Computed values

Formula  Space group  Case  Theory  Computed band gap [eV]  expt.
tetradymite-type Sb₂SeTe₂  R3̄m, no. 166  pressure: 1 GPa  MS2  0.0  Sb2SeTe2 (R-3m) at ambient pressure: band gap 0.34 eV (296 K, optical transmission)
Hg4MgS5  R-3m  -  HSE  0.0  -
YPdSn  P-62m  -  MS1  0.0  -
GaScIn₂N₄  I4/mmm, no. 139  pressure: 8 GPa  TASK  2.0  -
Sr₂AuP  Fm3̄m, no. 225  -  B1WC  1.1  -
zinc-blende CdTe  F-43m  at 4 GPa  AM05  0.9  CdTe (sphalerite, F-43m) at ambient pressure: band gap 1.5 eV (at Γ)
Ca4AsSbO  I4mm  +1.6% biaxial strain in the (100) plane, other dimensions held  HSE12s  1.8  -
Ga₃In₂N₄Sb  Imm2, no. 44  -  HSE12s  0.0  -